Crystal  Symmetry  Case  Functional  Remark  Result  observed
orthorhombic MnFe2Si3  Cmmm, #65  -  MS1  -  electronic density of states near the Fermi level (within about 0.2 eV) 0.409 states/eV per atom; spin polarization around the Fermi energy -37.59 %; largest local magnetic moment (spin contribution) 2.046 Bohr magnetons  -
tetragonal Hf4CO3  P4/mmm, #123  -  LAK  -  cell volume per atom 12 Å³ per atom  -
monoclinic ordered LiInSe0.5S1.5  C2, #5  -  PET-OMat-S (machine-learned potential)  -  bulk modulus 35 GPa  -
BaSr2GaO  P4/mmm  -  SOGGA  -  lowest zone-center optical phonon frequency (negative if imaginary) 54.88 cm^-1  -
tetragonal FeIr3  P4/mmm, #123  +3.6% isotropic strain within the (110) plane  PBEsol+DMFT  -  computed Eg 0.0 eV  -
tetragonal LiYS2  I41/amd, #141  -1.6% isotropic strain within the (001) plane  r2SCAN meta-GGA  -  E_strain 5.934 meV atom⁻¹; mean biaxial stress (tension positive) -2.975 GPa  -
trigonal RhPtNiAl3  P3m1, #156  -4.5% isotropic strain within the (0001) plane  MACE-MPA-0 (machine-learned potential)  -  E_strain 58.74 meV atom⁻¹; mean biaxial stress (tension positive) -15.79 GPa  -
hcp Pd  P63/mmc  -  DFT (PBEsol)  -  bulk modulus 205 GPa  Pd (Fm-3m): bulk modulus 176 GPa (cast)
rock-salt HfN  Fm-3m, #225  -  HSE06 hybrid DFT  without LO-TO splitting  highest Γ-point phonon frequency 508 cm^-1  -
triclinic MgGa2S3Se  P1, #1  lattice parameters set to CdGa2S3Se values  DFT (PBEsol)  -  lowest zone-center optical phonon frequency (negative if imaginary) 92.61 cm^-1; average electronic part of the relative permittivity 5.728; orientationally averaged refractive index in the long-wavelength limit 2.393  -
tetragonal RhCu2Ga  P4/mmm, #123  uniaxial strain ε = +3% along [110]  HSE06 hybrid DFT  -  lowest zone-center optical phonon frequency (negative if imaginary) 141.7 cm^-1  -
Ta3NbAs4  C2  -  PET-OMAD-S (machine-learned potential)  -  lowest zone-center optical phonon frequency (negative if imaginary) 89.87 cm^-1  -
trigonal K2ThBr6  P-31m, #162  uniaxial strain ε = +2% along [11-20]  rVV10  -  cell volume per atom 39 Å³ per atom  -
orthorhombic SrAgIn  Imm2, #44  -2.25% isotropic strain within the (001) plane  DFT (PBEsol)  -  electronic density of states near the Fermi level (within about 0.2 eV) 0.619 states/eV per atom; E_strain 6.135 meV atom⁻¹; mean biaxial stress (tension positive) -1.531 GPa  -
orthorhombic CaYAg2Ga4  Amm2, #38  -  AM05  -  electronic density of states near the Fermi level (within about 0.2 eV) 0.324 states/eV per atom  -
hexagonal Mg2RhAl3  P63/mmc, #194  -  DFT (PBEsol)  -  electrical resistivity at 300 K 20 μΩ-cm  -
monoclinic Tl2In3Cl2Br3  Cm, #8  -  r2SCAN meta-GGA  doubtful: the cell and its end members may not have kept one structure  mixing energy relative to Tl5Cl2Br3 and In5Cl2Br3 in the C2/m structure 0.543 meV atom⁻¹  -
cubic YZrZn4  F-43m, #216  -  r2SCAN meta-GGA  -  lowest zone-center optical phonon frequency (negative if imaginary) 109.7 cm^-1  -
rhombohedral YCoH6  R-3m, #166  -  BLYP  -  formation energy from the elements -0.4 eV per atom  -
Cs2Cd2BrCl5  Cm  on the lattice of Cs2Pb2BrCl5  HSE06 hybrid DFT  -  computed Eg 3.8 eV  -
C40 CrSi2  P6222  at 5 GPa  r2SCAN meta-GGA  -  lowest zone-center optical phonon frequency (negative if imaginary) 213.0 cm^-1; mean phonon thermal conductivity κph at a temperature of 300 K 31.37 W/(m K); phonon thermal conductivity κph in the plane normal to c at room temperature 28.37 W/(m K); lattice contribution to the c-axis thermal conductivity at room temperature 37.36 W/(m K); directionally averaged lattice thermal conductivity at room temperature without isotope scattering 33.55 W/(m K)  CrSi2 (P6222) at ambient pressure: thermal conductivity 6.28 W/(m K), thermal conductivity 10.5 W/(m K) (single crystal, in the basal plane, 300 K, less the electrons' part), thermal conductivity 14.5 W/(m K) (single crystal, along c, 300 K, less the electrons' part)
tetragonal Zr2RuHg  P4/mmm, #123  lattice parameters set to Zr2RuZn values  r2SCAN meta-GGA  -  lowest zone-center optical phonon frequency (negative if imaginary) 99.63 cm^-1  -
hexagonal NaAlNH  P63mc, #186  -  DFT (PBEsol)  without LO-TO splitting  highest Γ-point phonon frequency 1606 cm^-1  -
Mg6SnS8  Fm-3m  -  r2SCAN meta-GGA  -  lowest zone-center optical phonon frequency (negative if imaginary) 110.5 cm^-1; average electronic part of the relative permittivity 5.128; orientationally averaged refractive index in the long-wavelength limit 2.265; birefringence n∥ − n⊥ relative to the optic axis 0.000  -